DFT results

lithium nitrate (space group R3̄c) by HSE06 → heat of formation -0.9 eV/atom; vs lab value: formation enthalpy -482.9 kJ/mol (298.15 K, National Bureau of Standards evaluation of thermochemical measurements)
Pt-Al compound Pt₅Al (space group P6̄2m) by r2SCAN-L → heat of formation -0.4 eV/atom
Ir-Ag-Cu compound IrAg₂Cu₃ (space group P2/m) by r2SCAN+rVV10 → heat of formation 0.2 eV/atom
ordered Cd₀.₆Hg₀.₄Se (space group R3m) by HSE06 → heat of formation -0.6 eV/atom
PbSi₆C₂Ge₅ (space group R3m) by N12 → heat of formation 0.4 eV/atom
Mg3Zn3GeSe8 (space group C2/m) by r2SCAN-L (remark: doubtful: it includes the strain energy of another functional's geometry) → heat of formation -0.8 eV/atom
GaB₄As₅ (space group Cm) by N12 → heat of formation 0.0 eV/atom
Ta-Nb-Zn compound TaNbZn (space group P4/nmm) by HSE06 → heat of formation 0.1 eV/atom